DFT results

orthorhombic osmium diboride (Pmmn) by PBE -> mean density of states in a window of roughly ±0.2 eV centred on EF 0.207 states/eV per atom
double perovskite barium zinc tungstate by PBE -> theoretical minimum direct band gap 3.086 eV
rhombohedral aluminum niobium carbide AlNbC2 (R-3m) by r²SCAN -> formation enthalpy -0.18 eV/atom
L12 AuCu3 (Pm-3m), at 12 GPa by vdW-DF2 (remark: doubtful) -> average Fermi velocity 9.081 10⁵ m/s
AlB2-type scandium diboride, +1.6% biaxial strain parallel to (10-10) by r²SCAN -> volume per atom 10.3 Å³/atom; vs observed: unstrained ScB2 (P6/mmm): volume 10.08 Å³/atom (diffraction)
hexagonal molybdenum titanium nitride MoTiN2 (P-6m2) by PBEsol (remark: without LO-TO splitting) -> ω_max(Γ) 613 1/cm
trigonal NbTiCN (P3m1) by PBEsol -> ρ 6.514 g/cm³, ⟨dNN⟩ 2.179 Å, a-axis length 3.028 Å, lattice constant c 5.355 Å, mean distance d_avg of the 6 nearest atoms from the Ti site 2.167 Å
YSeF (R-3m) by PET-OMat-S (machine-learned potential) -> volume per atom 22.3 Å³/atom; vs observed: YSeF (Pnma): volume 21.28 Å³/atom (diffraction)